{"formula": "Cs2ClBr", "sg": "P4/mmm", "xc": "DFT-LDA", "V/N [A^3/atom]": 33.8}
{"formula": "cubic WC", "case": "lattice parameters set to TaC values", "xc": "DFT (PBE)", "bulk modulus K [GPa]": 278, "expt.": "WC (P-6m2): bulk modulus 383.8 GPa (polycrystal, ultrasonic velocities to 14 GPa)"}
{"formula": "demicheleite-(Br) (BiSBr)", "sg": "Pnma", "case": "uniaxially strained by +1.2% along [010]", "xc": "r2SCAN+rVV10", "calculated direct band gap [eV]": 2.294, "expt.": "BiSBr (Pnma): smallest direct gap 2.03 eV (film, photothermal deflection spectroscopy)"}
{"formula": "Ga3InN4", "sg": "C2/m", "xc": "DFT (PBE)", "V/N [A^3/atom]": 10.9}
{"formula": "SnCrMnO4", "sg": "P212121", "xc": "PBE+U", "magnetic moment [μB/atom]": 0.00}
{"formula": "In2GaAlSb4", "sg": "P-4m2", "xc": "DFT (PBEsol)", "lowest zone-center optical phonon frequency (negative if imaginary) [cm-1]": 38.20}
{"formula": "WReSe3Te", "case": "sheet", "xc": "DFT (PBE)", "density of states N(E) averaged over approximately E_F ± 0.2 eV [states/eV per atom]": 0.437}
{"formula": "LaAl2BiO6", "sg": "R32", "xc": "DFT (PBE)", "remark": "doubtful: it includes the strain energy of another functional's geometry", "formation energy per atom [eV atom⁻¹]": -2.80}
{"formula": "KLiBi2O6", "sg": "R3", "xc": "HSE06@PBE", "calculated band-gap energy [eV]": 0.93}
{"formula": "Mn4InGaO7", "sg": "P63/mmc", "xc": "PBE+U", "V/N [A^3/atom]": 13.4}
{"formula": "In3ScO6", "sg": "R3", "case": "-3% biaxial strain in the (0001) plane", "xc": "DFT (PBE)", "remark": "doubtful", "strain energy [meV atom⁻¹]": 23.07}
{"formula": "K2Hf4Cr2O13", "sg": "C2/m", "xc": "PBE+U", "cell length a [Å]": 15.80, "cell length b [Å]": 4.001, "lattice parameter c [Å]": 9.617, "cell angle beta (conventional cell) [degrees]": 97.40}
{"formula": "LaYOsMg", "sg": "F-43m", "xc": "r2SCAN meta-GGA", "density of states N(E) averaged over approximately E_F ± 0.2 eV [states/eV per atom]": 0.666, "mean carrier speed at the Fermi energy [10⁵ m/s]": 4.658}
{"formula": "Nb3CrCN2", "sg": "I4mm", "case": "under an applied pressure of 6 GPa", "xc": "DFT (PBE)", "magnetic moment [μB/atom]": 0.29}
{"formula": "TiTaMo4", "sg": "Amm2", "case": "uniaxially strained by +1.6% along [001]", "xc": "DFT (PBE)", "density of states N(E) averaged over approximately E_F ± 0.2 eV [states/eV per atom]": 0.654, "strain energy [meV atom⁻¹]": 2.800, "axial stress under uniaxial loading (tensile positive) [GPa]": 3.375}
{"formula": "Hg2SSe", "sg": "P3m1", "xc": "DFT (PBE)", "formation energy per atom [eV atom⁻¹]": -0.18}
{"formula": "InP", "case": "(001) plane strained biaxially by +1%", "xc": "GFN1-xTB (tight binding)", "V/N [A^3/atom]": 26.9, "expt.": "unstrained InP (F-43m): volume 25.41 Å³/atom (diffraction)"}
{"formula": "tetra-auricupride (AuCu)", "xc": "DFT-LDA", "product of resistivity and electron mean free path in the ab plane [10⁻¹⁶ Ω m²]": 8.506, "c-axis resistivity–mean free path product [10⁻¹⁶ Ω m²]": 9.129}
{"formula": "NiCu2", "sg": "Fm-3m", "xc": "r2SCAN meta-GGA", "aggregate compressional wave velocity V_P [km s⁻¹]": 4.237, "transverse wave speed c_T in a polycrystalline solid [km s⁻¹]": 0.670, "Debye characteristic temperature from elastic data [K]": 96.62}
{"formula": "GdCo3B2", "sg": "P6/mmm", "case": "uniaxially strained by -1.5% along [0001]", "xc": "LDA (VWN)", "magnetic moment [μB/atom]": 1.16, "expt.": "unstrained GdCo3B2 (P6/mmm): saturation moment per atom 1.15 μB (magnetization)"}
{"formula": "MgZrCSe", "sg": "P3m1", "xc": "DFT (PBEsol)", "calculated band-gap energy [eV]": 0.91}
{"formula": "Hf2WTiO8", "sg": "C2/m", "case": "(010) plane strained biaxially by +0.8%", "xc": "SCAN", "remark": "doubtful", "density of states N(E) averaged over approximately E_F ± 0.4 eV [states/eV per atom]": 0.504}
{"formula": "HfSSe", "case": "sheet", "xc": "DFT-LDA", "remark": "doubtful", "IP [eV]": 5.77}
{"formula": "ScInN2", "sg": "P4/mmm", "xc": "DFT (PBE)", "conduction-band effective mass [m₀]": 0.09}
{"formula": "Ge3Si7", "sg": "Cm", "xc": "Tersoff (force field)", "lowest zone-center optical phonon frequency (negative if imaginary) [cm-1]": 97.25}
{"formula": "Ga2Al2SbAs3", "sg": "Cm", "xc": "MACE-MPA-0 (machine-learned potential)", "V/N [A^3/atom]": 24.9}
{"formula": "KNaVNbO6", "sg": "Pmmm", "xc": "SevenNet-l3i5 (machine-learned potential)", "isotropic shear modulus μ (Hill approximation) [GPa]": 90.99, "VRH Young's modulus [GPa]": 232.7}
{"formula": "TaVCSi", "sg": "R3m", "case": "under an applied pressure of 15 GPa", "xc": "DFT (PBE)", "relative change in volume ΔV/V_0 [%]": -6.631}
{"formula": "MoP", "sg": "P-6m2", "xc": "PET-MAD-S 1.6 (machine-learned potential)", "V/N [A^3/atom]": 14.4, "expt.": "volume 14.35 Å³/atom (diffraction)"}
{"formula": "Sn4SSeTe2", "sg": "Pm", "case": "(001) in-plane biaxial strain of +1.6%, no out-of-plane cell relaxation", "xc": "HSE06 hybrid DFT", "calculated band-gap energy [eV]": 0.97}
{"formula": "VNbO4", "sg": "Cmmm", "case": "under an applied pressure of 8 GPa", "xc": "DFT (PBEsol)", "calculated band-gap energy [eV]": 0.00}
{"formula": "3R-MoS2", "sg": "R3m", "case": "(0001) plane strained biaxially by +0.5%", "xc": "r2SCAN meta-GGA", "hole eff. mass (directional harmonic avg.) [m₀]": 0.624, "expt.": "unstrained MoS2 (2H, P63/mmc): hole mass 0.8 m_e (in the basal plane, 20 K, ARPES)"}